Formula	Symmetry	Case	Theory	Result	lab value
trigonal ordered ZnS$_{0.5}$Te$_{0.5}$	#156	+1% (0001) biaxial strain	PET-OMat-S (machine-learned potential)	strain energy per atom 1.528 meV per atom; mean in-plane stress (negative in compression) 0.989 GPa	-
tetragonal AlGa$_{2}$InP$_{4}$	#115	-	revPBE	theoretical band gap 1.51 eV	-
orthorhombic AlWB	#63	-	DFT (LDA)	DOS within ~0.2 eV of E$_{F}$ 0.198 states/eV per atom	-
alpha-GeTe	#160	-	DFT-r2SCAN	volume 27.9 Å^3/atom	GeTe (Fm-3m): volume 26.81 Å³/atom (diffraction)